Computed values

1. InAlN₂ (space group I4̄2d, no. 122), zirconium dopant on an indium site, sublattice concentration 1/8: PBE calculated largest Eg near the Fermi energy 1.470 eV, calculated HOMO-LUMO energy gap ΔEHL 0.000 eV; vs expt.: Al0.5In0.5N (alloy, wurtzite, P63mc): optical gap 2.56 eV (film, sputtered on sapphire, degenerate n-type 10^20-10^21 cm-3, Burstein-Moss shifted)
2. Ba₂SrSn₃O₉ (space group P3̄m1, no. 164): r2SCAN ΔHf -2.49 eV/atom
3. Sn₃PbSe₂S₂ (space group P4/mmm, no. 123): r2SCAN crystallographic density Dx 6.155 g/cm3, nearest-neighbor distance averaged over all atoms 2.977 Å, a 5.965 Å, lattice constant c 5.955 Å, mean separation ⟨d⟩ between selenium and its 6 closest neighbors 2.981 Å, mean separation ⟨d⟩ between sulfur and its 6 closest neighbors 2.981 Å
4. TiAlO₃ (space group R3̄, no. 148): HSE03 largest atomic spin magnetic moment 0.666 μB
5. RhCo (space group R-3m), (11-20) surface, 7.9 Å film: PBE DOS near EF (about ±0.2 eV) 1.481 states/eV per atom, spin polarization P close to the Fermi level -30.11 %, largest atomic spin magnetic moment 1.977 μB
6. C40 TaSi₂ (0001) (space group P6₄22, no. 181), film thickness 4.4 Å: r2SCAN DOS near EF (about ±0.2 eV) 0.545 states/eV per atom
7. InGa₂Al₂P₅ (space group Pm, no. 6): MACE-MPA-0+D3(BJ) (machine-learned potential) longitudinal wave velocity of the polycrystalline aggregate 6.233 km s⁻¹, S-wave velocity of the polycrystalline material 3.321 km s⁻¹, θD from elastic constants 398.5 K
8. Bi₃SbTe₃Se₃, two-dimensional structure: LDA ΔHf -0.17 eV/atom
9. TaWAl₁₀ (space group P312, no. 149), neutral vacancy on the aluminum sublattice (site 1 of 5), relative to the pure elements, supercell of 36 atoms: MS2 (remark: doubtful: it includes the strain energy of another functional's geometry) energy of formation 2.31 eV
10. bcc Fe (111) (space group Im3̄m, no. 229), film thickness 9.0 Å: WC magnetic moment 2.44 Bohr magnetons per atom
11. Na₂LiGaAs₂ (110) (space group Cmce, no. 64), film thickness 13.9 Å: HSE06@PBE CBM depth below vacuum 3.16 eV
12. anatase HfO₂ (100) (space group I4₁/amd, no. 141), film thickness 6.0 Å: PBE0@PBE calculated smallest valence-to-conduction band gap at the same k-point 6.792 eV; vs expt.: bulk HfO2 (phase not stated): smallest direct gap 5.9 eV
13. WTi₃Si₄ (space group Pmm2, no. 25), neutral vacancy on the tungsten sublattice, relative to the pure elements, supercell of 32 atoms: PET-OMAD-S (machine-learned potential) energy of formation 1.68 eV
14. fcc Sn (110), film thickness 6.8 Å: PBE nearest-neighbor distance averaged over all atoms 3.072 Å, film thickness measured between the outermost atomic centers 4.352 Å, shortest interatomic contact 3.072 Å
15. Ru₂P (111) (space group Fm3̄m, no. 225), film thickness 15.8 Å: MACE-MPA-0 (machine-learned potential) surface energy σ 1.67 J/m^2
16. WMoSeTe3 (space group P3m1), neutral W-on-Mo antisite, 24-atom cell, from the pure elements: rev-vdW-DF2 energy of formation 0.60 eV
17. CuIn4 (space group Ccce), (110) surface, 8.2 Å film: r2SCAN DOS near EF (about ±0.2 eV) 0.438 states/eV per atom
18. Ag3Sn, (100) film, about 7 Å thick, with Cu for the outermost Ag: PBEsol (remark: doubtful) DOS near EF (about ±0.2 eV) 0.390 states/eV per atom
19. CdZnSe2 (space group P-4m2), neutral Cd-on-Zn antisite, under +3% of biaxial strain in the (001) plane, 32-atom cell: PBEsol calculated largest Eg near the Fermi energy 0.687 eV, calculated HOMO-LUMO energy gap ΔEHL 0.687 eV; vs expt.: undoped CdZnSe2 (alloy, F-43m): band gap 2.1 eV (experimental value quoted from Adachi's 2009 compilation)
20. TiVC₂ (space group R3̄m, no. 166): PBE ΔHf -0.68 eV/atom
21. MgHg₂Te₃ (100) (space group I4̄m2, no. 119), film thickness 9.2 Å: r2SCAN ionization potential (IP) 5.42 eV
22. CoNiBr₄ (space group P2/m, no. 10): RPBE largest atomic spin magnetic moment 2.415 μB
23. MgCd₂SeTe₂ (space group P3m1, no. 156), arsenic dopant on a tellurium site (next to 4 Cd), sublattice concentration 1/8: LDA (remark: doubtful) total spin moment ms of the cell 0.000 μB, largest atomic spin magnetic moment 0.000 μB
24. Au3Cu (space group Pm-3m), (111) surface, 9.2 Å film: PW91 (remark: doubtful: it includes the strain energy of another functional's geometry) surface energy σ 0.70 J/m^2
25. CrTaC2 (space group P-6): LDA average volume per atom 10.2 Å3/atom
26. MnP-type PtSi, neutral silicon-on-platinum antisite, 32-atom host supercell, Pt-rich regime: PET-MAD-S 1.6 (machine-learned potential) energy of formation 4.26 eV
27. HfSn2S4Se2, neutral Se-on-S antisite (site 3 of 4) in a sheet, 27-atom cell: PBE (remark: doubtful) CBM depth below vacuum 5.66 eV
28. Pb₂ZrTiO₆ (space group Pmm2, no. 25), nitrogen dopant on an oxygen site (next to 2 Zr), 16.7% N-doped: r2SCANh (remark: doubtful: the moment doesn't fit the electron count, so bands are partly filled on this k-mesh) calculated largest Eg near the Fermi energy 1.678 eV, calculated HOMO-LUMO energy gap ΔEHL 0.000 eV, total spin moment ms of the cell 0.889 μB, largest atomic spin magnetic moment 0.512 μB
29. SnZnTe₂ (space group R3m, no. 160), two-dimensional structure, 1L nanosheet: PBE+D3(BJ) nearest-neighbor distance averaged over all atoms 2.715 Å, out-of-plane distance between the outermost atoms 5.101 Å, a 4.278 Å
30. Al₄BiAs₂Sb (112̄0) (space group R3m, no. 160), film thickness 10.7 Å: PBE nearest-neighbor distance averaged over all atoms 2.533 Å, film thickness measured between the outermost atomic centers 9.639 Å, shortest interatomic contact 2.444 Å
31. GaBP₂ (space group R3m, no. 160): PBE a 3.546 Å, lattice constant c 17.74 Å, crystallographic density Dx 3.673 g/cm3, nearest-neighbor distance averaged over all atoms 2.084 Å, mean separation ⟨d⟩ between boron and its 4 closest neighbors 2.094 Å
32. MgZn₃O₄ (010) (space group Cm, no. 8), film thickness 4.9 Å: PBE+D3 CBM depth below vacuum 3.87 eV